Computed values

Formula	Space group	System	Functional	Remark	Result	lab value
Al4PAsSb2	Cm	-	GGA-PBEsol	-	polycrystalline P-wave velocity 5.377 km/s; transverse acoustic velocity v_T in polycrystalline form 3.009 km/s; Debye temperature from elastic constants 339.6 K	-
rhombohedral AsGaInP(11-20)	R3m, #160	8.3 Å film	DFT-LDA	-	electron affinity (EA) 4.10 eV	-
trigonal CoNi2(0001)	P-3m1, #164	18.0 Å film	r²SCAN	-	workfunction 4.75 eV	-
orthorhombic Pd2Pt4Si3	Amm2, #38	-	r²SCAN	doubtful: it includes the strain energy of another functional's geometry	E_form -0.64 eV per atom	-
tetragonal LaP2Ru2	I4/mmm, #139	-	r²SCAN	-	cell length a 4.026 Å; cell length c 10.96 Å	a = 4.025, c = 10.662 Å (ThCr2Si2-type tetragonal, powder X-ray diffraction)
monoclinic BeCd4Te8Zn3	Pm, #6	aluminum dopant on a zinc site (Al_Zn) (site 1 of 3), 1 in 6	DFT-LDA	-	cell length a 7.621 Å; lattice parameter b 4.326 Å; cell length c 14.23 Å; average distance from the dopant site to its 4 nearest neighbors 2.664 Å; ΔV_atom/V_atom 0.963 %	-
trigonal AuInSb2(11-20)	P3m1, #156	8.6 Å film	GGA-PBEsol	-	workfunction 4.43 eV	-
tetragonal CuLi5O2S	P4/mmm, #123	neutral sulfur-on-copper antisite (S_Cu), 36-atom cell, from the pure elements	GGA-PBE	-	formation enthalpy 1.55 eV	-
TiPtSi	Pnma	(001) surface, 11.0 Å film	r²SCAN+SOC	doubtful: it includes the strain energy of another functional's geometry	surface formation energy 2.41 J/m2	-
monoclinic Al2As3Ga3P2	Cm, #8	-	WC	-	computed energy gap 0.86 eV	-
orthorhombic Ge2HfO16Si2Sn3	Pmm2, #25	-	GGA-PBE	-	E_form -1.98 eV per atom	-
stishovite (silicon dioxide)	P42/mnm, #136	(100) facet, 6.3 Å film	HSE06@PBE	-	valence band maximum below the vacuum level 10.08 eV	SiO2 (amorphous): ionisation energy = 9.4 eV
orthorhombic Ge2O8SnW	Cmm2, #35	-	GGA-PBE	-	density of states within about 0.4 eV of the Fermi energy 0.230 states/eV per atom	-
rhombohedral FeNi(10-10)	R-3m, #166	3.6 Å film	GGA-PBE	-	density of states within about 0.2 eV of the Fermi energy 1.212 states/eV per atom; spin polarization ratio near the Fermi energy -71.29 %; maximum local spin moment 2.904 μ_B	-
BaSrZn2O2S2	Amm2	(010) surface, 7.7 Å film	r²SCAN	-	computed direct band gap 2.456 eV	-
rhombohedral ordered Cd0.5Zn0.5S(11-20)	R3m, #160	5.9 Å film	GGA-PBEsol	-	electron affinity (EA) 3.90 eV	-
tetragonal Co2Fe3Ni3	P-4m2, #115	-	GGA-PBEsol	-	cell length a 3.460 Å; cell length c 7.150 Å	-
monoclinic Al2FeLiNi2	Pm, #6	-	GGA-PBE	-	density 5.381 g/cm^3; average nearest-neighbor distance ⟨d_NN⟩ 2.458 Å; cell length a 6.792 Å; lattice parameter b 2.756 Å; cell length c 8.384 Å; cell angle beta (conventional cell) 112.9 °	-
YAuGe	P63mc	(11-20) surface, 8.9 Å film	GGA-PBE	doubtful: the gap is so narrow that the bands may be crossed or inverted	computed direct band gap 0.022 eV	-
orthorhombic BPS4 (boron thiophosphate)	I222, #23	neutral phosphorus-on-sulfur antisite (P_S), under +2.4% of biaxial strain in the (001) plane, 36-atom cell	r²SCAN0	-	computed highest occupied to lowest unoccupied eigenvalue gap 2.839 eV; total magnetic moment per cell 1 μ_B; maximum local spin moment 0.367 μ_B	-
rhombohedral BaGaPtZn(11-20)	R3m, #160	8.8 Å film	GGA-PBEsol	-	density of states within about 0.2 eV of the Fermi energy 0.671 states/eV per atom	-
zinc-blende gallium(III) phosphide(110)	-	11.5 Å film	HSE06@PBE	-	electron affinity (EA) 3.97 eV	electron affinity = 3.74 eV ((110) face, photoemission ionisation energy less the band gap)
hexagonal MoS4Ti	P-6m2, #187	selenium dopant on a sulfur site (Se_S) (next to 3 Mo), 1 in 16	r²SCAN+D3(BJ)	-	cell length a 3.252 Å; cell length c 12.19 Å; average distance from the dopant site to its 3 nearest neighbors 2.536 Å; ΔV_atom/V_atom 0.950 %	-
orthorhombic NiPtSi2	Pmn21, #31	-	RPBE	doubtful: it includes the strain energy of another functional's geometry	E_form -0.55 eV per atom	-